Calculated properties

crystal  space group  system  method  remark  result  measured
SnZnGe2O7  C2  -  HISS  -  theoretical largest energy gap near the Fermi level 5.434 eV; theoretical energy gap between occupied and unoccupied states 5.434 eV  -
1T-PtS2  -  -  HSE  -  theoretical largest energy gap near the Fermi level 1.201 eV; theoretical energy gap between occupied and unoccupied states 1.201 eV  band gap = 0.95 eV (layer-type structure)
ordered Hf0.25Ti0.75O2  Immm  neutral missing O atom (VO) (site 2 of 3), 36 atoms/cell  r²SCAN  -  theoretical largest energy gap near the Fermi level 2.620 eV; theoretical energy gap between occupied and unoccupied states 0.000 eV  -
ZnKP  P63/mmc  substitutional As on the P site (AsP), site fraction 1/8  GW (G0W0 from r²SCAN)  -  theoretical largest energy gap near the Fermi level 1.723 eV; theoretical energy gap between occupied and unoccupied states 1.723 eV  -
CuCNS  P63mc  Sb substituting for Cu, 1 in 8  HSE  -  theoretical largest energy gap near the Fermi level 1.555 eV; theoretical energy gap between occupied and unoccupied states 1.555 eV  undoped CuCNS (P63mc): band gap = 3.6 eV
Sn3O4  P21/c  -  GW (G0W0 from r²SCAN)  -  theoretical largest energy gap near the Fermi level 2.736 eV; theoretical energy gap between occupied and unoccupied states 2.736 eV  Sn3O4 (P21/c): band gap = 2.61 eV (nanostructure, diffuse reflectance)
Sr2SiO4  Fddd  -  GGA-PBEsol  -  theoretical largest energy gap near the Fermi level 4.005 eV; theoretical energy gap between occupied and unoccupied states 4.005 eV  -
Cd5Zn2Se7  R3m  Ag substituting for Cd (site 3 of 5), 20% Ag  r²SCAN  -  theoretical largest energy gap near the Fermi level 0.416 eV; theoretical energy gap between occupied and unoccupied states 0.000 eV  -
MoKCs2F6  Fm-3m  substitutional Ra on the Cs site (RaCs), site fraction 1/6  HSEsol  doubtful: the cell's symmetry or starting geometry may have kept it from a lower structure  theoretical largest energy gap near the Fermi level 2.365 eV; theoretical energy gap between occupied and unoccupied states 0.000 eV  -
LiNbO3-type SnZnO3  -  substitutional Ru on the Sn site (RuSn), site fraction 1/8  HSE  doubtful  theoretical largest energy gap near the Fermi level 2.113 eV  undoped SnZnO3 (R3c): band gap = 3.4 eV
powellite (MoCaO4)  -  substitutional As on the O site (AsO), site fraction 1/16  r²SCAN  doubtful  theoretical largest energy gap near the Fermi level 0.941 eV  undoped MoCaO4 (tetragonal scheelite, I41/a): band gap = 4.5 eV (single crystal, optical absorption)
Pb7STe6  C2/m  Sn substituting for Pb (site 4 of 4), 1 in 21  HSE  -  theoretical largest energy gap near the Fermi level 0.958 eV; theoretical energy gap between occupied and unoccupied states 0.958 eV  -
ordered MnClBr0.5I0.5  Cm  neutral Br on the I site (BrI), 24 atoms/cell  rVV10  -  theoretical largest energy gap near the Fermi level 1.117 eV; theoretical energy gap between occupied and unoccupied states 1.117 eV  -
MnCdNa2Cl6  R3  -  HSEsol  -  theoretical largest energy gap near the Fermi level 3.896 eV; theoretical energy gap between occupied and unoccupied states 3.896 eV; maximum spin magnetic moment on a single atom 4.572 Bohr magnetons  -
Na2Ge3P3  P-1  substitutional Ba on the Na site (BaNa) (12-fold site), site fraction 1/8  LDA  -  theoretical largest energy gap near the Fermi level 0.881 eV; theoretical energy gap between occupied and unoccupied states 0.000 eV  -
Zn2KBO3Br2  R32  -  HSEsol  -  theoretical largest energy gap near the Fermi level 5.147 eV; theoretical energy gap between occupied and unoccupied states 5.147 eV  optical gap = 5.93 eV (UV absorption)
SnS2  I41/amd  substitutional Pd on the Sn site (PdSn), site fraction 1/8  DD-r²SCANH  -  theoretical largest energy gap near the Fermi level 2.060 eV; theoretical energy gap between occupied and unoccupied states 2.060 eV  undoped SnS2 (2H): band gap = 2.18 eV
ordered Cs0.5K0.5ClF  I4mm  substitutional Ba on the Cs site (BaCs), site fraction 1/5  r²SCAN+D3(BJ)-ATM  -  theoretical largest energy gap near the Fermi level 1.402 eV; theoretical energy gap between occupied and unoccupied states 1.402 eV  -
NbLaBa2O6  C2/m  -  r²SCAN+rVV10  -  theoretical largest energy gap near the Fermi level 3.596 eV; theoretical energy gap between occupied and unoccupied states 3.596 eV  -
Ca3BPO3  P63/mmc  substitutional Ge on the B site (GeB), site fraction 1/6  GGA-PBEsol  -  theoretical largest energy gap near the Fermi level 1.858 eV; theoretical energy gap between occupied and unoccupied states 0.174 eV  -
ordered Zr0.75Ti0.25O2  P-43m  -  M08-SO  -  theoretical largest energy gap near the Fermi level 8.542 eV; theoretical energy gap between occupied and unoccupied states 8.542 eV  -
V2CoK2O7  P-421m  -  vdW-DF2  -  theoretical largest energy gap near the Fermi level 0.911 eV; theoretical energy gap between occupied and unoccupied states 0.911 eV  -
KAsSe2  Cc  -  HSE  -  theoretical largest energy gap near the Fermi level 2.291 eV; theoretical energy gap between occupied and unoccupied states 2.291 eV  -
Al2Mg3Se6  R3  substitutional Cu on the Mg site (CuMg), site fraction 1/9  DD-r²SCANH  -  theoretical largest energy gap near the Fermi level 2.009 eV; theoretical energy gap between occupied and unoccupied states 1.774 eV; total spin moment ms of the cell 1 Bohr magnetons; maximum spin magnetic moment on a single atom 0.360 Bohr magnetons  -